DFT results

When rock-salt GeS (Fm-3m) is calculated with DFT (r2SCAN), the ΔH_f is -0.14 eV per atom. Experimentally, GeS (orthorhombic, Pnma) has a formation enthalpy of -69 kJ/mol.
We ran r2SCAN+U on Ruddlesden–Popper Sr2FeO3F and found that its atomic volume is 14.0 Å³ per atom. Experimentally, Sr2FeO3F (P4/nmm) has a volume of 14.05 Å³/atom (293 K, diffraction).
We ran DFT (r2SCAN) on the (001) facet of La3ZnSi3 (Imm2) and found that its surface energy per unit area is 0.64 J/m^2.
When the (10-1) facet of K2ThTe3 (C2/m) is calculated with DFT (r2SCAN), the surface energy per unit area is 0.28 J/m^2.
We ran r2SCAN+U on Al7W8MoO32 (Cm) and found that its shear modulus G is 113 GPa and its Young's modulus (Y) is 292 GPa.
When the (110) facet of BaAuGa (P2_13) is calculated with r2SCAN+rVV10, the surface energy per unit area is 0.88 J/m^2.
When YZr2Sn (Cmcm) is calculated with r2SCAN+rVV10, the atomic volume is 25.4 Å³ per atom.
When ZrNbSb (Pnma) is calculated with DFT (r2SCAN), the ΔH_f is -0.62 eV per atom.
We ran r2SCAN+D4 on Y4As3 (I-43d) and found that its mass density is 5.86 g/cc, its E_hull (compound itself excluded from the hull) is 101 meV per atom and its DOS at E_F is 0.91 per eV per atom.
When Sr7PbAl16Si16O64 (P-3) is calculated with DFT (r2SCAN), the magnetic moment is 0.00 μB/atom.
We ran DFT (r2SCAN) on MnPd6Bi (Fm-3m) and found that its mass density is 11.62 g/cc and its energy of cohesion is 4.06 eV per atom.
When TlVO3 (Pbcm) is calculated with hybrid DFT (HSE06), the ΔH_f is -1.98 eV per atom.
When Pd4Cu5Al (R-3m) is calculated with r2SCAN+rVV10, the atomic volume is 12.9 Å³ per atom.
When a neutral Al-site vacancy (V_Al) in MgPt2Al (P4/mmm) (Al-rich) is calculated with DFT (r2SCAN), the formation energy E_f is 1.79 eV.
When the (10-1) surface of Au6InAl2 (C2/c) is calculated with DFT (r2SCAN), the surface energy per unit area is 0.79 J/m^2.
When MgTaRu2 (Fm-3m) (compare: structure) is calculated with RPBE against the same structure relaxed again, the DFT-RPBE total energy minus that of the lower structure reported for this attempt is 16 meV per atom.
When V54N (P-4m2) (no spin) is calculated with DFT (r2SCAN), the atomic volume is 13.2 Å³ per atom.
When the (10-1) facet of CsAgZrTe3 (P2_1/m) is calculated with r2SCAN+rVV10, the surface energy per unit area is 0.32 J/m^2.
We ran DD-RSH-CAM with spin-orbit coupling on orthorhombic CaHfO3 and found that its calculated band gap E_g is 7.56 eV.
We ran r2SCAN+rVV10 on Li2BaSb2 (I4/mmm) and found that its ΔH_f is -0.95 eV per atom.
We ran DFT (r2SCAN) on Mo3Ru (Pm-3n) and found that its magnetic moment is 0.00 μB/atom.
When Sr2GaSbO6 (I4/m) is calculated with the study of doping limits (r2SCAN, against HSE06's band edges), the CBM energy minus n-type Fermi-level pinning energy is -0.20 eV and the p-type doping limit above the VBM is 1.50 eV.
We ran hybrid DFT (HSE06) on Ba3In2O5ClF (I4mm) and found that its calculated band gap E_g is 2.82 eV.
When Ga2Te3 (Cc) is calculated with DFT (r2SCAN), the mass density is 5.41 g/cc, the E_hull (compound itself excluded from the hull) is -3 meV per atom and the energy of cohesion is 2.90 eV per atom. Measurements on Ga2Te3 (F-43m) find a cohesive energy of 3.04 eV per atom (heats of formation). Measurements on Ga2Te3 (sphalerite, F-43m) find a density of 5.75 g/cm³.
When Ba3Zn5In2O11 (F-43m) is calculated with an optimally tuned hybrid (PBE-based), the short-range HFX fraction α_SR (tuned) is 23.8 % and the Wannier function spread (tuning orbital) is 1.92 Å².
We ran hybrid DFT (HSE06) on LaAg(CO3)2 (Pmc21) and found that its atomic volume is 12.6 Å³ per atom.
We ran RPBE on Ta3W4 (I4/mmm) (slab: large) (remark: +0.09 eV on another face) and found that its RPBE adsorption energy difference E_ads(N) − E_ads(O) is -0.215 eV.
We ran DFT (r2SCAN) on Nb2CuAl3 (R-3m) and found that its ΔH_f is -0.49 eV per atom.
We ran DFT (r2SCAN) on double perovskite Ca2MnReO6 (P21/c) and found that its mass density is 5.93 g/cc, its E_hull (compound itself excluded from the hull) is 5 meV per atom and its energy of cohesion is 5.71 eV per atom.
When Sc6N5 (C2/m) is calculated with DFT (r2SCAN), the mass density is 4.09 g/cc, the E_hull (compound itself excluded from the hull) is -16 meV per atom, the energy of cohesion is 6.38 eV per atom and the DOS at E_F is 0.20 per eV per atom.
We ran DFT (r2SCAN) on a neutral N-site vacancy (V_N) in NaZr3N4 (Pm-3m) and found that its ΔM_tot per vacancy is 0.88 Bohr magnetons.
When ordered Ba0.5Sr0.5TiO3 (I4mm) is calculated with DFT (r2SCAN), the atomic volume is 12.5 Å³ per atom.